When Li$_{2}$PdAl (space group No. 216) (using the Li$_{2}$AgAl cell parameters) is calculated with GGA-PBEsol, the density of states within about 0.2 eV of the Fermi level is 0.394 states/eV per atom, the mean Fermi velocity is 8.131 10⁵ m/s, the Drude plasma energy (mean over directions) is 7.075 eV and the resistivity times mean free path, ρλ (mean over directions) is 8.733 10⁻¹⁶ Ω m². When Ge3Si (space group P-4m2) is calculated with r2SCAN-L, the volume is 22.1 Å³/atom. We ran GGA-PBEsol on Ti$_{3}$Ni$_{2}$Zn$_{3}$ (space group No. 189) and found that its calculated band gap is 0.00 eV. When Rb$_{2}$NaBaF$_{6}$ (space group No. 225) is calculated with mBEEF, the formation energy is -2.90 eV/atom. When LaNiPdAs$_{2}$ (space group No. 119) ((110)-plane biaxial strain: +1.5%, cell clamped out of plane) is calculated with MACE-MPA-0 (machine-learned potential), the energy relative to the unstrained cell is 5.074 meV/atom and the mean in-plane stress, positive in tension is 2.758 GPa. We ran MS-B86bl on PrCoSi (space group No. 129) (remark: 4f levels left out) and found that its calculated band gap is 0.00 eV. When In6P3AsSb2 (space group P3m1) (-0.5% uniaxial strain along [1-100]) is calculated with HISS, the calculated smallest direct gap is 0.335 eV. We ran r²SCAN on Mg2HgZn2S5 (space group R3m) and found that its lowest optical phonon at the zone centre (negative if imaginary) is 23.24 cm⁻¹, its mean lattice thermal conductivity at 300 K is 3.684 W/(m K), its lattice thermal conductivity across the c axis at 300 K is 5.197 W/(m K) and its mean lattice thermal conductivity at 300 K with a single isotope of each element is 3.803 W/(m K). In experiments on K2PtBr4 (P4/mmm), the formation enthalpy is -915.2 kJ/mol, or -1.355 eV/atom (298.15 K, National Bureau of Standards selected thermochemical value). We ran GGA-PBEsol on K2PtBr4 (space group P4/mmm) and found that its formation energy is -1.24 eV/atom. When BAlNP (space group No. 26) is calculated with SCAN+rVV10, the calculated band gap is 0.00 eV. We ran PBEsol on HSE06 bands + SOC on ZnSiN2 (space group R-3m) (remark: doubtful) and found that its electron mobility at 300 K (mean over directions) is 135.0 cm²/(V s), its electron mobility at 300 K (in the basal plane) is 130.8 cm²/(V s), its electron mobility at 300 K (along c) is 143.4 cm²/(V s), its electron mobility at 300 K (along the stress) is 143.4 cm²/(V s) and its electron mobility at 300 K (across the stress, on average) is 130.8 cm²/(V s). As measured, LaCoO3 (R-3c) has a formation enthalpy of -1232 kJ/mol (powder, 298.15 K, acid solution calorimetry). When rhombohedral lanthanum cobalt oxide is calculated with GGA-PBEsol, the formation energy is -2.32 eV/atom. When ordered Ga$_{0.5}$Al$_{0.5}$P$_{0.5}$Sb$_{0.5}$ (space group No. 25) (+2% (010) biaxial strain) is calculated with SCAN0, the calculated smallest direct gap is 1.528 eV. When Tl$_{2}$BaSn$_{2}$Te$_{4}$ (space group No. 12) is calculated with HSE, the calculated band gap is 0.73 eV. As measured, N2 (Pa-3) has an optical gap of 8.5 eV (film, 6 K, VUV absorption). We ran HSE06+D3 on nitrogen (space group No. 194) (under uniaxial strain of +4.5% in the [11-20] direction) and found that its calculated band gap is 9.19 eV. When rock-salt YN (space group Fm-3m) (+1.5% biaxial strain in the (001) plane, other dimensions held) is calculated with HSE, the lowest optical phonon at the zone centre (negative if imaginary) is 158.2 cm⁻¹. When SrPb$_{5}$Te$_{6}$ (space group No. 12) (using the SrCa$_{5}$Te$_{6}$ cell parameters) is calculated with MACE-MPA-0 (machine-learned potential), the lowest optical phonon at the zone centre (negative if imaginary) is 35.75 cm⁻¹. We ran LDA on Sn2SeTe (space group Pmmn) and found that its volume is 28.7 Å³/atom. We ran optB88-vdW on MgNb$_{2}$Si$_{2}$ (space group No. 127) and found that its density of states within about 0.2 eV of the Fermi level is 0.642 states/eV per atom. We ran GGA-PBEsol on MoNi (space group No. 51) and found that its formation energy is -0.04 eV/atom. We ran r²SCAN on Ta$_{3}$WN$_{4}$ (space group No. 187) and found that its density is 15.32 g/cm³, its mean distance to the nearest neighbour is 2.211 Å, its lattice constant a is 5.841 Å, its lattice constant c is 2.872 Å and its mean distance from Ta to its 6 nearest neighbours is 2.217 Å. When Zr$_{5}$Cr (space group No. 65) is calculated with LDA, the density of states within about 0.2 eV of the Fermi level is 1.610 states/eV per atom, the spin polarisation near the Fermi level is -23.10 % and the largest spin moment on one atom is 1.839 μB. When MoSTe (space group R3m) is calculated with PBEsol on HSE06 bands + SOC, the hole mobility at 300 K (in the basal plane) is 155.5 cm²/(V s) and the hole mobility at 300 K (in the strained plane, on average) is 155.5 cm²/(V s). When BaTl$_{2}$ (space group No. 74) is calculated with HSE, the density of states within about 0.2 eV of the Fermi level is 0.249 states/eV per atom. When NiAuPb$_{2}$ (space group No. 164) (-3.6% (10-10) biaxial strain) is calculated with r²SCAN, the lowest optical phonon at the zone centre (negative if imaginary) is 68.11 cm⁻¹. We ran PET-MAD-S 1.6 (machine-learned potential) on ScRhGa (space group No. 187) and found that its formation energy is -0.88 eV/atom. When BaMgS$_{2}$O$_{8}$ (space group No. 148) (+2.4% (10-10) biaxial strain) is calculated with r²SCAN, the lattice constant c is 22.49 Å, the density is 3.726 g/cm³, the mean distance to the nearest neighbour is 1.644 Å, the shortest distance from Ba to its first shell of neighbours is 2.856 Å, the longest distance from Ba to its first shell of neighbours is 3.146 Å and the strain normal to the (10-10) plane is -1.367 %. When GdIr$_{2}$Ga$_{2}$ (space group No. 139) (under uniaxial strain of -1% in the [001] direction) is calculated with r²SCAN, the lowest optical phonon at the zone centre (negative if imaginary) is 82.42 cm⁻¹. When tetragonal hafnium dioxide is calculated with PET-MAD-S 1.6 (machine-learned potential), the lowest optical phonon at the zone centre (negative if imaginary) is 56.98 cm⁻¹. We ran r²SCAN on Ni$_{2}$CuGa (space group No. 119) and found that its volume is 11.4 Å³/atom. When half-Heusler MnCoTe (under uniaxial strain of -1.5% in the [111] direction) is calculated with GGA-PBEsol, the density of states within about 0.2 eV of the Fermi level is 0.410 states/eV per atom, the mean Fermi velocity is 4.701 10⁵ m/s, the spin polarisation near the Fermi level is 100 %, the largest spin moment on one atom is 3.429 μB, the energy relative to the unstrained cell is 1.656 meV/atom and the uniaxial stress, positive in tension is -2.244 GPa. When SrGaAlTe$_{4}$ (space group No. 125) (using the BaGaAlTe$_{4}$ cell parameters) is calculated with DD-r2SCANH+SOC, the calculated band gap is 1.88 eV.